Compound & Symmetry & Case & Functional & Mean atomic volume [Å³ per atom] & observed \\
\hline
α-quartz SiO$_2$ & - & - & DFT-LDA & 12.3 & volume = 13.03 Å³/atom (diffraction) \\
GaVScAs & Pmn2$_1$ & pressurized to 8 GPa & PET-MAD-S 1.6 (machine-learned potential) & 15.4 & - \\
ordered Sn$_{0.5}$Si$_{0.5}$O$_2$ & Pmn2$_1$ & -1% (001) biaxial strain & DFT (PBE) & 10.1 & - \\
SnPb$_2$S$_2$Se & Imm2 & - & MACE-MPA-0 (machine-learned potential) & 27.6 & - \\
HfGeZr$_2$O$_8$ & P1 & -0.75% axial strain in the [100] direction & DFT (PBE) & 11.5 & - \\
CrK$_3$F$_6$ & Fm$\bar{3}$m & - & PET-OMat-S (machine-learned potential) & 17.6 & - \\
NbLaBa$_2$O$_6$ & C2/m & -1.5% (010) biaxial strain & DFT (PBEsol) & 15.5 & unstrained NbLaBa2O6 (C2/m): volume = 15.61 Å³/atom (300 K, diffraction) \\
NbW2Ta & P2/m & - & PET-OMat-S (machine-learned potential) & 17.1 & - \\
alpha-MgCl2 & R-3m & - & PBE+D3(BJ) & 22.1 & volume = 21.88 Å³/atom (diffraction) \\
ordered LiGa$_{0.5}$Al$_{0.5}$O$_2$ & C222$_1$ & -2% (001) biaxial strain & DFT (PBE) & 10.9 & - \\
Nb$_3$TiC$_2$N$_2$ & P$\bar{6}$m2 & - & DFT (PBE) & 10.7 & - \\
L12 Pd$_3$La & Pm$\bar{3}$m & - & r²SCAN+SOC & 18.5 & volume = 18.98 Å³/atom (diffraction) \\
hexagonal LaBr$_3$ & P6$_3$/m & - & DFT (PBEsol) & 30.7 & volume = 30.98 Å³/atom (diffraction) \\
ordered Cd$_{0.8}$Zn$_{0.2}$Te & Imm2 & -1% (001) biaxial strain & vdW-DF-C09 & 33.1 & - \\
Re$_7$Ta$_3$ & P3m1 & - & MACE-MPA-0 (machine-learned potential) & 16.1 & - \\
CuLaOSe & P4/nmm & +2% (001) biaxial strain & DFT (PBEsol) & 17.7 & unstrained CuLaOSe (P4/nmm): volume = 18.19 Å³/atom (diffraction) \\
Ga$_3$Ge$_2$ & P4/mbm & - & MACE-MPA-0 (machine-learned potential) & 19.7 & - \\
Mo$_3$NbS$_8$ & Imm2 & -2.4% axial strain in the [100] direction & DFT-LDA & 16.9 & - \\
A15 PtTi$_3$ & - & +3% axial strain in the [111] direction & MEAM (force field) & 16.6 & unstrained PtTi3 (Pm-3n): volume = 15.91 Å³/atom (diffraction) \\
SrCaHfTiO6 & F-43m & - & MACE-MPA-0 (machine-learned potential) & 13.0 & - \\
Ga$_3$PAs$_2$ & Pmm2 & - & WC & 22.2 & - \\
cubic VC & - & +2% (001) biaxial strain & DFT-LDA & 8.8 & unstrained VC (Fm-3m): volume = 9.14 Å³/atom (diffraction) \\
CoN & F$\bar{4}$3m & - & DFT (PBE) & 9.6 & - \\
Cu2InGaO4 & P2/m & - & revPBE+D3(BJ) & 12.6 & - \\
demicheleite-(Br) (BiSBr) & - & - & PBE+D3(BJ) & 26.8 & volume = 26.00 Å³/atom (diffraction) \\
fct FePt & - & - & MACE-MPA-0 (machine-learned potential) & 14.5 & volume = 13.70 Å³/atom (diffraction) \\
HgK & P$\bar{1}$ & - & DFT (PBEsol) & 35.8 & volume = 36.73 Å³/atom (diffraction) \\
NaCuO2 & P4/mmm & - & DFT (PBEsol) & 11.2 & NaCuO2 (C2/m): volume = 11.45 Å³/atom (diffraction) \\
Ni$_2$YSi$_2$ & I4/mmm & - & r²SCAN+rVV10 & 14.7 & volume = 14.97 Å³/atom (diffraction) \\
ordered Zr$_{0.75}$Ti$_{0.25}$O$_2$ & P$\bar{4}$m2 & pressurized to 2.5 GPa & revPBE & 11.3 & - \\
Mn$_2$LiInO$_4$ & Pmm2 & - & SevenNet-0 (machine-learned potential) & 11.3 & - \\
ordered PtPdGe$_{0.5}$Si$_{1.5}$ & Pm & -0.75% axial strain in the [010] direction & DFT (PBEsol) & 15.0 & - \\